tetragonal Sr2MnGe2OS6 (#113) (ferromagnetic configuration) was studied in AM05, where its largest spin moment on one atom equals 4.456 μB. triclinic V2RhSbO6 (#1) was studied in PBE+U, where its largest spin moment on one atom equals 1.900 μB. Within DFT-HSE06, monoclinic HfVPtS6 (#8) is found to have a largest spin moment on one atom of 1.148 μB. A 2D sheet of cupric chloride (CuCl2) (uniaxially strained in-plane by +2.4%, normal to a shortest lattice vector) was studied in DFT-PBEsol, where its largest spin moment on one atom equals 0.462 μB, its energy relative to the unstrained cell equals 0.375 meV/atom and its uniaxial stress, positive in tension equals 0.215 N/m. Within DFT-HSE06, monoclinic CaCrMoO6 (#8) is found to have a largest spin moment on one atom of 1.831 μB. Cm3CdO4 (R-3m) was studied in DFT-PBEsol, where its largest spin moment on one atom equals 6.244 μB. Within r2SCAN+D3(BJ), triclinic C6H16CoN10O8 (#2) is found to have a largest spin moment on one atom of 2.675 μB. orthorhombic MgVO3 (#63) was studied in CAM-B3LYP, where its largest spin moment on one atom equals 1.004 μB. tetragonal Ti5Ag3 (#123) was studied in DFT-r2SCAN (remark: doubtful), where its largest spin moment on one atom equals 0.979 μB. Within DFT-r2SCAN, tetragonal BaSrMnO4 (#107) is found to have a largest spin moment on one atom of 2.580 μB. Within DFT (LDA), hexagonal TiNiGe (#187) (at the lattice parameters of TiIrGe) (remark: doubtful) is found to have a largest spin moment on one atom of 0.000 μB. trigonal MnZnS2 (#156) (↑↓↑↓ spin stacking of (10-11) planes) was studied in DFT-PBEsol, where its largest spin moment on one atom equals 3.991 μB and its energy relative to the ferromagnetic start equals -253.0 meV per Mn atom. Within TM, CuCrO2 (P63/mmc) (+1.5% biaxial strain in the (0001) plane) is found to have a largest spin moment on one atom of 2.831 μB. In experiments on CuCrO2 (R-3m), the ordered moment is 2.8 μB (for Cr, give or take 0.2, the largest moment of an elliptical helix, at 5 K, by neutron diffraction, on a single crystal). MnAs2O6 (P-31m) (on the lattice of MnSb2O6) was studied in DFT-HSE06, where its largest spin moment on one atom equals 4.660 μB. monoclinic BaFeSeO6 (#5) (spin-parallel state) was studied in PBE0, where its largest spin moment on one atom equals 1.903 μB. Within DFT-HSE06, monoclinic MoNO5 (#15) (P = 4 GPa) is found to have a largest spin moment on one atom of 0.850 μB. SrNiO3 (Pm-3m) was studied in MN15-L (remark: doubtful), where its largest spin moment on one atom equals 0.648 μB. monoclinic OsHBr2Cl4 (#12) (-3% biaxial strain in (100), no Poisson relaxation) was studied in r2SCAN+D3(BJ), where its largest spin moment on one atom equals 1.987 μB, its energy relative to the unstrained cell equals 6.163 meV/atom and its mean in-plane stress, positive in tension equals -1.341 GPa. Na2NiPbO4 (P2/m) was studied in DFT-r2SCAN, where its largest spin moment on one atom equals 1.674 μB. Within HISS, triclinic FeRh2S4 (#2) (+2% [001] uniaxial strain) (remark: doubtful: the result may owe much to the strain of another method's geometry) is found to have a largest spin moment on one atom of 1.767 μB. tetragonal Ba4CuO5 (#87) (at the lattice parameters of Ca4CuO5) was studied in DFT-r2SCAN, where its largest spin moment on one atom equals 0.619 μB. C12H11Cl3CoN6 (P-1) was studied in r2SCAN+SOC, where its largest spin moment on one atom equals 2.564 μB and its largest orbital moment on one atom, in size equals 0.088 μB. Within PBEsol+SOC, cubic Ba2CrNbO6 (#225) (remark: not the ground state) is found to have a largest spin moment on one atom of 2.625 μB and a largest orbital moment on one atom, in size of 0.037 μB. monoclinic LuCoGaO4 (#8) was studied in DFT-HSE06, where its largest spin moment on one atom equals 2.619 μB.